Compound  Space group  System  Functional  Remark  Result  expt.
BeCdGe2As4  I-4  -  PET-OMat-S (machine-learned potential)  -  bulk modulus B0 59 GPa  -
CrH2Ti2  I4/mmm, #139  -  r2SCAN+rVV10  -  V/N 9.8 Å3/atom  -
STeZn2  P3m1, #156  +2.4% (11-20) biaxial strain, out-of-plane dimension fixed  DFT-HSE06  without LO-TO splitting  highest Γ-point phonon frequency 310 cm^-1  -
Ru3Zr5  P4/mmm, #123  -2.25% [110] uniaxial strain  CHGNet 0.3.0 (machine-learned potential)  without LO-TO splitting  highest Γ-point phonon frequency 173 cm^-1  -
Cu2RhSc  I4/mmm, #139  -  DFT-HSE06  -  density of states within about 0.2 eV of the Fermi energy 0.253 states/eV per atom; average band velocity magnitude at EF 6.011 10⁵ m/s  -
M'-yttrium orthotantalate  -  -  DD-RSH-CAM+SOC  -  calculated energy gap 7.04 eV  optical gap = 5.1 eV (at an unstated temperature, from absorption and luminescence, on a powder)
Cd3STe3Zn  R3m, #160  +3% isotropic strain within the (11-20) plane  DFT-r2SCAN  without LO-TO splitting  highest Γ-point phonon frequency 253 cm^-1  -
BiMn2O6Y  R3, #146  -  DFT-PBEsol  -  bulk modulus B0 144 GPa  -
ZrVRu2  P4/mmm  -  optB88-vdW  -  calculated energy gap 0.00 eV  -
HgMg2S2Se  R3m  -  DFT-r2SCAN  without LO-TO splitting  highest Γ-point phonon frequency 341 cm^-1  -
Cu2La4LiSi4Zn  Imm2, #44  -  SevenNet-l3i5 (machine-learned potential)  -  isotropic shear modulus μ (Hill approximation) 33.01 GPa; modulus of elasticity (Hill average) 86.60 GPa; frequency of the highest optical mode at Γ in the computed cell 467.6 cm^-1; ν (Hill average) 0.311; polycrystalline longitudinal elastic wave velocity vl 4.704 km/s; vt (polycrystal) 2.462 km/s  -
Cd3Se2Te3Zn2  Imm2, #44  -  DFT-HSE06  without LO-TO splitting  highest Γ-point phonon frequency 198 cm^-1  -
Br6LuRbZn  P312, #149  -  PET-OMAD-S (machine-learned potential)  -  isotropic shear modulus μ (Hill approximation) 5.21 GPa; modulus of elasticity (Hill average) 14.02 GPa; elastic stiffness coefficient c11 30.39 GPa; elastic stiffness coefficient c12 15.18 GPa; elastic stiffness coefficient c13 11.75 GPa; elastic stiffness coefficient c33 14.02 GPa  -
Mg2Rb2SnTe4  C2/m, #12  -  DFT-r2SCAN  -  ΔHf -0.99 eV atom⁻¹  -
NiPd2Ta  P4/mmm, #123  -3.6% (001) biaxial strain, out-of-plane dimension fixed  DFT-r2SCAN  -  density of states within about 0.2 eV of the Fermi energy 1.155 states/eV per atom; average band velocity magnitude at EF 2.196 10⁵ m/s; spin polarization near EF 44.64 %; largest atomic spin magnetic moment 0.302 Bohr magnetons; elastic strain energy 65.48 meV/atom; average of the two in-plane principal stresses (tension taken as positive) -22.40 GPa  -
wurtzite magnesium telluride  P6_3mc, #186  under +3% shear between [11-20] and [0001]  DFT-PBEsol  -  frequency of the lowest Γ-point optical mode (negative values denote imaginary frequencies) 36.30 cm^-1; isotropic average of the lattice thermal conductivity tensor at 300 K 7.944 W/m·K; in-plane (⊥ c) lattice thermal conductivity at 300 K 7.642 W/m·K; κph ∥ c at 300 K 8.547 W/m·K; κl,avg (300 K, no isotope scattering) 8.167 W/m·K  -
N2Zr3  R-3m, #166  -2.4% [1-100] uniaxial strain  DFT-PBEsol  -  V/N 14.0 Å3/atom  -
Al4IrLa2Pd  Amm2, #38  -  HSE12+SOC  -  V/N 21.1 Å3/atom  -
Br4K2Te  I4/mmm, #139  -  BEEF-vdW  -  isotropic shear modulus μ (Hill approximation) 5.04 GPa; modulus of elasticity (Hill average) 13.01 GPa; elastic stiffness coefficient c11 25.00 GPa; elastic stiffness coefficient c12 5.72 GPa; elastic stiffness coefficient c13 3.73 GPa  -
Ge3Pb3C2  Cm  -  DFT-r2SCAN  without LO-TO splitting  highest Γ-point phonon frequency 625 cm^-1  -
Ir2NiW  P4/mmm, #123  -  DFT (LDA)  doubtful: it includes the strain energy of another functional's geometry  ΔHf -0.13 eV atom⁻¹  -
F2SeTeY2  C2/m, #12  -  DFT-PBEsol  doubtful  electron effective mass 0.45 m_e  -
GaRu2Y2  Immm, #71  -  RPA@r2SCAN  -  ΔHf -0.48 eV atom⁻¹  -
Al6MoNb  P4/mmm, #123  -  DFT (LDA)  -  calculated energy gap 0.00 eV  -
As2CuGe  I-42d, #122  -  DFT-r2SCAN  -  bulk modulus B0 76 GPa  -
SrMgZnN2  I4mm  -  DFT (LDA)  -  V/N 15.4 Å3/atom  -
La4Sc  R-3m, #166  at 1.5 GPa  HSE03  -  V/N 33.8 Å3/atom  -
CCdY3  Pm-3m, #221  -  DFT-PBEsol  without LO-TO splitting  highest Γ-point phonon frequency 248 cm^-1  -
As4GaIn4Sb  I-4m2, #119  -  DFT-HSE06  doubtful: the gap is so narrow that the bands may be inverted  electron effective mass 0.02 m_e  -
Mg2SiO4 (dimagnesium silicate)  Cmc2_1, #36  -  DFT-PBEsol  without LO-TO splitting  highest Γ-point phonon frequency 875 cm^-1  Mg2SiO4 (Fd-3m): highest zone-centre phonon = 834 cm⁻¹ (Raman)
ZnIn2O4  R3m  -  HSE06+D3(BJ)  -  calculated direct band gap 2.191 eV  -
Ti4W  I4/m, #87  -  SevenNet-l3i5 (machine-learned potential)  -  ΔHf -0.07 eV atom⁻¹  -